Calculated properties

When TaWMoN3 (R3) (under +0.75% of biaxial strain in the (0001) plane) is calculated with GGA-PBE, the unit-cell parameter a is 5.068 Å and the length of lattice vector c is 8.577 Å.

We ran rVV10 on Bi substituting for Te (site 6 of 6) in Mo2SeTe3 (P3m1) (1 in 18) and found that its unit-cell parameter a is 3.534 Å, its length of lattice vector c is 27.93 Å, its doped-site bond distance d_avg, averaged over the 3 nearest neighbours is 2.914 Å and its ΔV/V (per-atom volumes) is -0.079 %.

When Cl_Te (3-fold site) in SnGe2SeTe2 (P3m1) (sublattice concentration 1/8) is calculated with GGA-PBE, the unit-cell parameter a is 4.209 Å, the length of lattice vector c is 10.97 Å, the doped-site bond distance d_avg, averaged over the 3 nearest neighbours is 2.858 Å and the ΔV/V (per-atom volumes) is -0.703 %.

When a 2D sheet of W2Se3S is calculated with GGA-PBEsol, the unit-cell parameter a is 3.238 Å, the lattice parameter b is 5.605 Å and the vertical height h between the lowest and highest atoms is 3.398 Å.

We ran GGA-PBE on Se_Cl in rock-salt KCl (Fm-3m) (sublattice concentration 1/16) and found that its unit-cell parameter a is 6.413 Å, its doped-site bond distance d_avg, averaged over the 6 nearest neighbours is 3.300 Å and its ΔV/V (per-atom volumes) is 1.480 %.

When GaInS2 (P3m1) is calculated with PBE+D3(BJ), the unit-cell parameter a is 3.725 Å, the length of lattice vector c is 15.77 Å, the volumetric mass density is 4.357 g/cm^3, the average nearest-neighbor distance is 2.442 Å and the mean spacing of neighbouring layers is 7.885 Å.

Experimentally, Al2SrSi2 (P-3m1) has a = 4.183, c = 7.41 Å (single crystal, 90 K, single-crystal diffraction). When Al2SrSi2 (P-3m1) is calculated with GGA-PBEsol, the unit-cell parameter a is 4.178 Å, the length of lattice vector c is 7.329 Å, the volumetric mass density is 2.965 g/cm^3, the average nearest-neighbor distance is 2.644 Å and the shortest interatomic distance d_min is 2.521 Å.

When Cd_Ga in AlGaIn2N4 (I-4) (sublattice concentration 1/4) is calculated with GGA-PBE, the unit-cell parameter a is 4.787 Å, the length of lattice vector c is 9.545 Å, the doped-site bond distance d_avg, averaged over the 4 nearest neighbours is 2.222 Å and the ΔV/V (per-atom volumes) is 2.255 %.